Calculated properties

When C₁₀H₈BrAs₃O₂ (#11) is calculated with DFT-LDA, the hole eff. mass (directional harmonic avg.) is 1.374 m0.

We ran DFT (PBEsol) on Cs3FeSe4 (I4/mmm) (remark: not the ground state) and found that its magnetic moment is 0.47 Bohr magnetons per atom.

When Ni₃Al₅ (#12) (-3% biaxial strain in the (001) plane) is calculated with DFT (PBEsol), the computed bandgap is 0.00 eV.

When CoCu2 (P21/m) is calculated with BEEF-vdW (remark: not the ground state), the density of states within about 0.4 eV of the Fermi energy is 1.256 states/eV per atom and the maximum spin magnetic moment on a single atom is 1.075 μB.

When Ag₁₀Au₂In₃Ga (#47) is calculated with r2SCAN meta-GGA, the formation energy is -0.05 eV atom⁻¹.

Experiment gives Ag2Se (P212121) a volume of 19.80 Å³/atom (diffraction). We ran MACE-MPA-0 (machine-learned potential) on silver selenide (#164) and found that its atomic volume is 20.8 Å³/atom.

When Zr₅Pt₄Au (#123) is calculated with DFT-LDA (remark: doubtful: it includes the strain energy of another functional's geometry), the formation energy is -0.86 eV atom⁻¹.

We ran WC on lithium hexafluoromolybdate(IV) (#149) (-1% biaxial strain in the (0001) plane) and found that its magnetic moment is 0.22 Bohr magnetons per atom.